First-principles data

Task: estimate the MACE-MPA-0+D3(BJ) (machine-learned potential) result for Al₆As₃SbP₂ in Cm.
Answer: Hill shear modulus 36.40 GPa, Young's modulus (Voigt–Reuss–Hill average) 95.97 GPa, highest zone-center phonon frequency of the computed cell 413.7 cm⁻¹ and excess enthalpy over a mechanical mixture of R3m Al₂AsSb and R3m Al₂AsP -0.922 meV/atom

Q: What does SevenNet-l3i5 (machine-learned potential) give for Sc₂InAlGaN₅ in C2/m?
A: The Hill shear modulus is 85.14 GPa, the Young's modulus (Voigt–Reuss–Hill average) is 223.7 GPa, the highest zone-center phonon frequency of the computed cell is 682.3 cm⁻¹, the excess enthalpy over a mechanical mixture of R-3m Sc₂InAl₂N₅ and R-3m Sc₂InGa₂N₅ is 3.484 meV/atom, the νH is 0.314 and the longitudinal wave speed cL in a polycrystal is 7.445 km/s.

Task: estimate the PET-OMAD-S (machine-learned potential) result for galena (PbS) in Fm-3m.
Answer: Hill shear modulus 25.23 GPa, Young's modulus (Voigt–Reuss–Hill average) 65.36 GPa, C11 136.2 GPa, C12 11.69 GPa, C44 12.34 GPa and νH 0.295
Measurements on PbS (Fm-3m) find a shear modulus of 31.9 GPa (galena, 298 K, isotropic average), a Young's modulus of 70.2 GPa (300 K, ultrasonic pulse-echo), a C11 of 126.1 GPa (rock salt, 300 K), a C12 of 29.8 GPa (300 K), a C44 of 25 GPa (single crystal) and a Poisson's ratio of 0.27 (polycrystal, PECS sintered).

Task: estimate the DFT (PBEsol) result for GeSn₄SiN₈ in Pm.
Answer: Hill shear modulus 42.20 GPa, Young's modulus (Voigt–Reuss–Hill average) 113.9 GPa, highest zone-center phonon frequency of the computed cell 904.7 cm⁻¹, νH 0.350, Vickers hardness HV from an empirical formula 6.372 GPa and longitudinal wave speed cL in a polycrystal 5.748 km/s

Task: estimate the MACE-MPA-0 (machine-learned potential) result for SnSi₂Ge₃ in P3m1.
Answer: Hill shear modulus 29.99 GPa, Young's modulus (Voigt–Reuss–Hill average) 78.04 GPa, C11 107.3 GPa, C12 44.19 GPa, C13 42.28 GPa and C33 117.4 GPa

Q: What does PET-OMAD-S (machine-learned potential) give for L12 PdPt₃?
A: The Hill shear modulus is 54.94 GPa, the Young's modulus (Voigt–Reuss–Hill average) is 153.8 GPa, the highest zone-center phonon frequency of the computed cell is 212.2 cm⁻¹, the enthalpy of mixing ΔH_mix with respect to pure Fm-3m platinum and Fm-3m palladium is -35.46 meV/atom, the νH is 0.399 and the longitudinal wave speed cL in a polycrystal is 4.114 km/s.

Q: What does PET-OMat-S (machine-learned potential) give for ordered W₀.₅Mo₀.₅N in Pmc2₁?
A: The Hill shear modulus is 191.4 GPa, the Young's modulus (Voigt–Reuss–Hill average) is 480.6 GPa and the νH is 0.255.

Task: estimate the PET-OMat-S (machine-learned potential) result for Mn2RuPtP2 in Pmn21.
Answer: Hill shear modulus 52.99 GPa and Young's modulus (Voigt–Reuss–Hill average) 140.2 GPa

Task: estimate the DFT-LDA result for In₂GaAl₂Sb₅ in Cm.
Answer: Hill shear modulus 28.41 GPa, Young's modulus (Voigt–Reuss–Hill average) 72.11 GPa, νH 0.269 and Vickers hardness HV from an empirical formula 4.290 GPa

Q: What does MACE-MPA-0 (machine-learned potential) give for SnSiO4 in C2?
A: The Hill shear modulus is 19.37 GPa, the Young's modulus (Voigt–Reuss–Hill average) is 48.98 GPa and the highest zone-center phonon frequency of the computed cell is 1105 cm⁻¹.

Q: What does PET-OMAD-S (machine-learned potential) give for Hf₂Zr₂CN₃ in Cmmm?
A: The Hill shear modulus is 150.8 GPa, the Young's modulus (Voigt–Reuss–Hill average) is 374.2 GPa, the highest zone-center phonon frequency of the computed cell is 623.3 cm⁻¹ and the excess enthalpy over a mechanical mixture of Cmmm Hf₄CN₃ and Cmmm Zr₄CN₃ is -5.652 meV/atom.

Task: estimate the rigid-ion Morse (force field) result for cubic perovskite calcium stannate in Pm-3m.
Answer: Hill shear modulus 94.03 GPa, Young's modulus (Voigt–Reuss–Hill average) 235.7 GPa, C11 315.3 GPa, C12 81.21 GPa, C44 81.20 GPa and νH 0.253
When CaSnO3 (Pnma) is measured, the shear modulus is 89.3 GPa (powder, ultrasonic interferometry).

Q: What does PET-OMat-S (machine-learned potential) give for ordered Hf₀.₆Zr₀.₄N in C2/m?
A: The Hill shear modulus is 134.1 GPa, the Young's modulus (Voigt–Reuss–Hill average) is 340.3 GPa and the νH is 0.269.

Q: What does MACE-MPA-0 (machine-learned potential) give for LaSc₃ in Pm-3m?
A: The Hill shear modulus is 28.12 GPa, the Young's modulus (Voigt–Reuss–Hill average) is 70.36 GPa, the enthalpy of mixing ΔH_mix with respect to pure Fm-3m lanthanum and Fm-3m scandium is 40.18 meV/atom and the νH is 0.251.

Task: estimate the PET-OMat-S+D3(BJ) (machine-learned potential) result for Hf₂N₂ClBr in R3m.
Answer: Hill shear modulus 15.57 GPa, Young's modulus (Voigt–Reuss–Hill average) 42.19 GPa, C11 181.1 GPa, C12 84.20 GPa, C13 11.89 GPa and C33 31.75 GPa

Task: estimate the DFT (PBEsol) result for SrCd₃F₈ in Pm-3m.
Answer: Hill shear modulus 29.52 GPa, Young's modulus (Voigt–Reuss–Hill average) 80.57 GPa, highest zone-center phonon frequency of the computed cell 388.6 cm⁻¹, excess enthalpy over a mechanical mixture of Fm-3m CdF₂ and Fm-3m SrF₂ 17.30 meV/atom, νH 0.364 and longitudinal wave speed cL in a polycrystal 4.891 km/s

Q: What does PET-MAD-S 1.6+D3(BJ) (machine-learned potential) give for InGaSe2 in R3m?
A: The Hill shear modulus is 17.78 GPa, the Young's modulus (Voigt–Reuss–Hill average) is 44.69 GPa, the C11 is 80.92 GPa, the C12 is 23.51 GPa, the C13 is 12.41 GPa and the C33 is 38.64 GPa.

Q: What does PET-OMAD-S (machine-learned potential) give for ZnGeCSe in R3m?
A: The Hill shear modulus is 58.76 GPa, the Young's modulus (Voigt–Reuss–Hill average) is 147.8 GPa, the C11 is 188.6 GPa, the C12 is 50.81 GPa, the C13 is 50.92 GPa and the C33 is 237.0 GPa.

Task: estimate the SevenNet-0 (machine-learned potential) result for BaSrCoNiO₅ in Pmmm.
Answer: Hill shear modulus 38.92 GPa, Young's modulus (Voigt–Reuss–Hill average) 104.0 GPa, highest zone-center phonon frequency of the computed cell 543.6 cm⁻¹, νH 0.336, longitudinal wave speed cL in a polycrystal 5.223 km/s and polycrystalline shear wave velocity 2.595 km/s

Q: What does MACE-MPA-0 (machine-learned potential) give for PdNiSi₂ in P2₁/m?
A: The Hill shear modulus is 66.46 GPa and the Young's modulus (Voigt–Reuss–Hill average) is 174.9 GPa.

Q: What does MACE-MPA-0 (machine-learned potential) give for HfNb₂MnP₂ in Pmn2₁?
A: The Hill shear modulus is 64.22 GPa, the Young's modulus (Voigt–Reuss–Hill average) is 169.5 GPa, the νH is 0.320, the longitudinal wave speed cL in a polycrystal is 5.247 km/s, the polycrystalline shear wave velocity is 2.701 km/s and the Debye temperature derived from elastic moduli is 364.1 K.

Q: What does PET-OMat-S (machine-learned potential) give for zinc-blende GaSb in F-43m?
A: The Hill shear modulus is 30.34 GPa, the Young's modulus (Voigt–Reuss–Hill average) is 74.53 GPa, the C11 is 74.56 GPa, the C12 is 31.29 GPa, the C44 is 38.06 GPa and the νH is 0.228.
In the lab, GaSb (F-43m) shows a shear modulus of 35.4 GPa (zincblende, isotropic polycrystal average), a Young's modulus of 85 GPa (polycrystal, 298 K), a C11 of 88.5 GPa (cubic, 298 K), a C12 of 40.4 GPa (cubic, 298 K), a C44 of 42.8 GPa (single crystal, 302 K) and a Poisson's ratio of 0.3 (sphalerite).

Task: estimate the MACE-MPA-0+D3(BJ) (machine-learned potential) result for In₃Ga₃P₂Sb₄ in Cm.
Answer: Hill shear modulus 22.39 GPa, Young's modulus (Voigt–Reuss–Hill average) 59.07 GPa and highest zone-center phonon frequency of the computed cell 329.8 cm⁻¹

Task: estimate the EAM (force field) result for Co₂NiCu in I4/mmm.
Answer: Hill shear modulus 68.57 GPa, Young's modulus (Voigt–Reuss–Hill average) 181.1 GPa, C11 217.4 GPa, C12 146.0 GPa, C13 143.4 GPa and C33 213.8 GPa